First-principles data

Q: What does DFT (PBE) give for Cs2PbSnBr6 (No. 123)?
A: The volume is 42.3 Å³/atom.

Task: estimate the optB88-vdW result for trigonal Se (No. 154) (-1.6% biaxial strain in the (0001) plane).
Answer: ΔE vs. the undeformed cell 1.399 meV/atom and ⟨σ_∥⟩ (tension positive) -0.489 GPa

Q: What does DFT (PBEsol) give for ε-Ti2N (P42/mnm) (at 4 GPa)?
A: The volume is 11.8 Å³/atom.
In the lab, Ti2N (P42/mnm) at ambient pressure shows a volume of 12.37 Å³/atom (diffraction).

Q: What does DFT (PBE) give for ordered HgS0.2Te0.8 (No. 139) (at 1.5 GPa)?
A: The volume is 27.1 Å³/atom.

Q: What does DFT (r2SCAN) give for Ba3HfTi2O9 (No. 35)?
A: The calculated minimum direct band gap is 2.881 eV.

Q: What does DFT-LDA give for SrNiO2 (Cmcm) (no spin) (remark: doubtful)?
A: The density of states within about 0.4 eV of the Fermi energy is 0.466 states/eV per atom.

Task: estimate the DFT (r2SCAN) result for Ta3W3C5 (No. 8) (on the lattice of Hf3W3C5).
Answer: calculated energy band gap 0.00 eV

Task: estimate the DFT (PBEsol) result for ordered In0.5Ga1.5O3 (No. 8) (-2.4% biaxial strain in the (100) plane).
Answer: ΔE vs. the undeformed cell 3.580 meV/atom and ⟨σ_∥⟩ (tension positive) -0.818 GPa

Task: estimate the GW (G₀W₀@LDA) result for zinc-blende AlAs (No. 216) (-3% biaxial strain in the (001) plane, other dimensions held).
Answer: calculated minimum direct band gap 3.055 eV
Experiment gives unstrained AlAs (F-43m) a smallest direct gap of 3.13 eV.

Task: estimate the DFT (PBEsol) result for ordered Mg0.125Zn0.875O (No. 8) (+1% uniaxial strain along [100]).
Answer: a-axis lattice constant 21.80 Å, unit-cell parameter b 3.236 Å, lattice constant c 5.594 Å, mass density 5.322 g/cm^3, average nearest-neighbor distance ⟨d_NN⟩ 1.973 Å and minimum distance from Mg to its nearest neighbors 1.961 Å

Q: What does DFT (r2SCAN) give for GaPO4 (No. 82) (remark: doubtful)?
A: The hole conductivity effective mass (directional harmonic mean) is 4.495 m0.

Q: What does DFT (PBEsol) give for Fe2SSe (P21/m)?
A: The density of states within about 0.4 eV of the Fermi energy is 0.991 states/eV per atom and the largest local spin magnetic moment μ_spin is 1.736 μB.

Task: estimate the SevenNet-0 (machine-learned potential) result for CuSbS2 (No. 160).
Answer: volume 23.2 Å³/atom
Experimentally, CuSbS2 (Pnma) has a volume of 20.70 Å³/atom (diffraction).

Q: What does DFT (PBEsol) give for MoPtNi (No. 44) (+2% uniaxial strain along [001])?
A: The volume is 13.6 Å³/atom.

Q: What does DFT-LDA give for Mn3RhN (Pm-3m) (at 6 GPa)?
A: The lowest zone-centre optic mode frequency (negative when imaginary) is -122.0 1/cm.

Q: What does PW91 give for HfZrNb2O8 (Pmm2) (-1% biaxial strain in the (001) plane) (remark: doubtful: the average over energy may be far from the value at the Fermi level itself, and can even change the other way)?
A: The density of states within about 0.4 eV of the Fermi energy is 0.484 states/eV per atom.

Task: estimate the PW91 result for SiC (No. 194) (remark: doubtful: it includes the strain energy of another functional's geometry).
Answer: energy relative to the P63mc phase 852.2 meV/atom

Task: estimate the HSE06@PBE result for Hf3Si3N8 (C2).
Answer: calculated energy band gap 2.96 eV

Q: What does PET-OMat-S+D3(BJ) (machine-learned potential) give for AlBNAs (No. 187) (-1% uniaxial strain along [11-20])?
A: The ΔE vs. the undeformed cell is 1.556 meV/atom and the uniaxial normal stress (compression negative) is -3.360 GPa.

Task: estimate the DFT (PBEsol) result for Pd5InAs (No. 123) (+1.5% biaxial strain in the (001) plane).
Answer: density of states within about 0.2 eV of the Fermi energy 0.169 states/eV per atom, ΔE vs. the undeformed cell 4.971 meV/atom and ⟨σ_∥⟩ (tension positive) 3.459 GPa

Q: What does DFT (PBE) give for VNbC2 (P-6m2) (-3% biaxial strain in the (0001) plane)?
A: The density of states within about 0.2 eV of the Fermi energy is 0.599 states/eV per atom, the average electron speed at the Fermi level is 3.407 10⁵ m/s, the ΔE vs. the undeformed cell is 28.38 meV/atom and the ⟨σ_∥⟩ (tension positive) is -15.72 GPa.

Task: estimate the DFT (r2SCAN) result for Mn2AlF9 (No. 15).
Answer: total magnetic moment per atom 0.67 μB per atom

Task: estimate the DFT (PBE) result for Sn2CTe6 (No. 21) (at 2 GPa).
Answer: longest Te bond length in the first coordination shell 2.808 Å and volumetric change -9.458 %

Q: What does DFT (PBEsol) give for ordered BaCuP0.5Sb0.5 (No. 187) (+1% biaxial strain in the (0001) plane)?
A: The volume is 25.8 Å³/atom.

Task: estimate the rVV10 result for Au5HCl4 (No. 139).
Answer: volume 24.3 Å³/atom

Task: estimate the DFT-LDA result for wurtzite ZnO (No. 186) (-1.2% uniaxial strain along [0001]).
Answer: volume 11.3 Å³/atom
When unstrained ZnO (P63mc) is measured, the volume is 11.90 Å³/atom (293 K, diffraction).

Task: estimate the PET-OMat-S (machine-learned potential) result for Sr2ZrRuO6 (No. 123) (at 8 GPa).
Answer: volume 12.9 Å³/atom

Task: estimate the WC result for alpha-Ta2C (No. 164) (+2% biaxial strain in the (0001) plane, other dimensions held).
Answer: calculated energy band gap 0.00 eV
As measured, unstrained Ta2C (P-3m1) has a band gap of 0 eV (a metal, no gap).

Q: What does DFT (r2SCAN) give for Cu2S (No. 224)?
A: The formation energy from the elements is -0.14 eV per atom.
When Cu2S (phase not stated) is measured, the formation enthalpy is -79.5 kJ/mol (298 K).

Q: What does DFT-LDA give for alpha-GeTe (R3m)?
A: The a-axis lattice constant is 4.131 Å, the lattice constant c is 10.36 Å, the mass density is 6.513 g/cm^3 and the average nearest-neighbor distance ⟨d_NN⟩ is 2.815 Å.
Measurements on GeTe (R3m) find a = 4.164, c = 10.69 Å (rhombohedral, 298 K, hexagonal axes) and a density of 6.2 g/cm³.

Q: What does DFT (PBEsol) give for ordered CdSe0.5Te0.5 (No. 156)?
A: The volume is 31.1 Å³/atom.

Q: What does DFT (PBEsol) give for Y2AlSi2 (No. 71) (+0.75% biaxial strain in the (001) plane)?
A: The volume is 20.1 Å³/atom.
In experiments on unstrained Y2AlSi2 (Immm), the volume is 20.17 Å³/atom (diffraction).